First-principles data

DFT (PBEsol) predicts that GdIn3 (Pm-3m) has a spin moment at the Gd site of 7.01 Bohr magnetons.
In the lab, CNb (Fm-3m) shows a volume of 11.16 Å³/atom (diffraction). DFT (PBE) gives rocksalt CNb (Fm-3m) an average volume per atom of 11.3 Å^3/atom.
When Mg (P63/mmc) is measured, the C33 is 61.7 GPa (hcp, single crystal, 298 K), the C44 is 16.4 GPa (experimental value quoted from the AIP Handbook) and the C66 is 16.8 GPa ((C11-C12)/2 from experimental constants quoted from the AIP Handbook). BLYP gives hcp Mg (P63/mmc) a second-order elastic constant C33 of 49.3 GPa, a second-order elastic constant C44 of 13.5 GPa and a second-order elastic constant C66 of 14.9 GPa.
Experimentally, Cl2Cr (Pnnm) has a volume of 23.00 Å³/atom (diffraction). HSEsol gives Cl2Cr (Pnnm) an average volume per atom of 22.8 Å^3/atom.
As measured, MnO3Si (P21/c) has a volume of 11.39 Å³/atom (diffraction). LAK gives MnO3Si clinopyroxene an average volume per atom of 11.7 Å^3/atom.
When Cr2S4Zn (Fd-3m) is measured, the volume is 17.72 Å³/atom (diffraction). r2SCAN meta-GGA gives kalininite (Cr2S4Zn) an average volume per atom of 17.9 Å^3/atom.
rev-vdW-DF2 gives CdSb-type SbZn a second-order elastic constant C33 of 88.3 GPa, a second-order elastic constant C44 of 19.1 GPa and a second-order elastic constant C66 of 30.9 GPa.
Measurements on LiMgO4V (Cmcm) find a static permittivity of 9.1 (microwave dielectric measurement). DFT (PBE) predicts that LiMgO4V (Cmcm) has a static dielectric constant κ of 9.8.
r2SCAN+rVV10 predicts that spinel Co3O4 (remark: the highest polar mode's) has a zone-centre transverse optical phonon frequency of 661 cm-1.
Experimentally, KSb (P21/c) has a band gap of 0.9 eV. B3LYP gives KSb (P2_1/c) (geometry from r2SCAN plus rVV10 nonlocal correlation) a calculated minimum vertical gap between the valence and conduction bands of 1.68 eV.
r2SCAN meta-GGA gives Ba2YTaO6 (Fm-3m) an E_form of -3.48 eV/atom.
When Ga5Gd3O12 (Ia-3d) is measured, the longitudinal speed of sound is 6.393 km/s (garnet, single crystal, 298 K, Hill average of single-crystal constants, adiabatic, ultrasonic pulse), the transverse speed of sound is 3.528 km/s (garnet, single crystal, 293 K, Hill average of single-crystal constants, adiabatic, ultrasonic pulse) and the Debye temperature is 515 K (garnet, from elastic constants). r2SCAN meta-GGA gives Ga5Gd3O12 garnet a longitudinal acoustic velocity (vL) of 6.38 km s⁻¹, a S-wave velocity VS of 3.49 km s⁻¹ and a TD of 508 K.
rVV10 gives orthorhombic FeLuO3 an E_form of -2.57 eV/atom.
Experimentally, Br3Ga (P21/c) has a volume of 32.76 Å³/atom (diffraction). r2SCAN+D3 predicts that Br3Ga (P2_1/c) has an average volume per atom of 32.4 Å^3/atom.
In experiments on CoO6Sb2 (P42/mnm), the volume is 11.14 Å³/atom (diffraction). r2SCAN meta-GGA gives trirutile CoO6Sb2 an average volume per atom of 11.3 Å^3/atom.
PBE+D3 gives H2Mg7O16Si4 (C2) a shear modulus of a randomly oriented polycrystal of 89.6 GPa, an isotropic Young's modulus of 221 GPa and an effective isotropic Poisson ratio of 0.235.
Measurements on BPO4 (I-4) find an electronic permittivity of 2.7 (tetragonal I-4, single crystal, in the basal plane, 300 K, FTIR reflectivity). BLYP gives cristobalite-type BPO4 (I-4) a high-frequency dielectric constant ε∞ of 2.55.
Experimentally, TiSi2 (Fddd) has a = 4.8, b = 8.27, c = 8.55 Å (quoted from Rosenkranz and Frommeyer, on the paper's own axes). rev-vdW-DF2 gives C54 TiSi2 (Fddd) a unit-cell edge length a of 4.801 Å, a lattice parameter b of 8.251 Å and a cell length c of 8.545 Å.
Experimentally, AuCu3 (Pm-3m) has a bulk modulus of 152 GPa. BLYP gives auricupride (AuCu3) a B0 of 113 GPa.
In the lab, Zn (P63/mmc) shows a bulk modulus of 58.84 GPa (298 K). revTPSS, Reuss's bound, as under hydrostatic pressure predicts that hcp Zn (P63/mmc) has a B0 of 88 GPa.
In the lab, MnP4 (monoclinic 8-layer (8L), C2/c) shows a band gap of 0.28 eV (single crystal, thermal gap, twice the resistivity activation energy, resistivity vs temperature). rVV10 gives 2-MnP4 a calculated bandgap energy of 0.40 eV.
r2SCAN meta-GGA predicts that Ir2S3 (Pbcn) has an average volume per atom of 15.8 Å^3/atom.
Experimentally, RhSb3 (Im-3) has a bulk modulus of 95 GPa (skutterudite, powder, 298 K, Birch fit below 10 GPa, B0' fixed at 6, high-pressure XRD). rev-vdW-DF2 predicts that RhSb3 (Im-3) has a B0 of 91 GPa.
SCAN gives Br5Nb (P-1) a unit-cell edge length a of 6.637 Å, a lattice parameter b of 7.205 Å, a cell length c of 9.776 Å, a unit-cell parameter α of 109.07 °, an angle between the a and c axes of 90.86 ° and an angle between the a and b axes of 116.16 °.